Calculated properties

monoclinic AgCNS (C2/c, No. 15), (100) plane strained biaxially by -1.5% by DFT (r2SCAN) -> mean atomic volume 18 Å³/atom; vs observed: unstrained AgCNS (C2/c): volume 17.71 Å³/atom (diffraction)
CuFeO2 (C2/m) by DFT-PBEsol -> theoretical density 5.754 g/cm3, average nearest-neighbor distance 1.857 angstrom, unit-cell edge length a 5.283 angstrom, unit cell dimension b 2.910 angstrom, unit cell dimension c 5.961 angstrom, β angle of the conventional unit cell 107.5 deg; vs observed: b = 3.04 Å (4 K, neutron powder diffraction, on the paper's own axes); CuFeO2 (delafossite, R-3m): density 5.52 g/cm³ (calculated from cell of artificial material, X-ray density)
rhombohedral KCuF6 (R-3, No. 148) by hybrid DFT (HSE06) (remark: doubtful: two programs disagree under PBEsol) -> calculated smallest direct gap 2.845 eV, Poisson's ratio (Hill) 0.317
rhombohedral MgHg3S4 (R3m, No. 160), (0001) plane strained biaxially by +2.4% by hybrid DFT (HSE06) -> calculated VBM–CBM gap 0.9 eV
NaMnAsO4 (I-4), spins parallel by DFT (r2SCAN) -> magnetization M 0.7 Bohr magnetons per atom
tetragonal HfTiZr2Ta4Ge4 (P4mm, No. 99), uniaxial strain ε = +1% along [100] by OFR2 -> calculated VBM–CBM gap 0.0 eV
MgBe3Se4 (P-43m), -3% biaxial strain in the (001) plane by DFT (r2SCAN) -> harmonic mean of the directional hole effective masses 0.454 m₀, total energy per atom referenced to zero strain 12.89 meV/atom, mean biaxial stress (tension positive) -3.658 GPa
monoclinic MoWPt4 (C2/m, No. 12) by vdW-DF-C09 (remark: doubtful: it includes the strain energy of another functional's geometry) -> ΔHf -0.4 eV atom⁻¹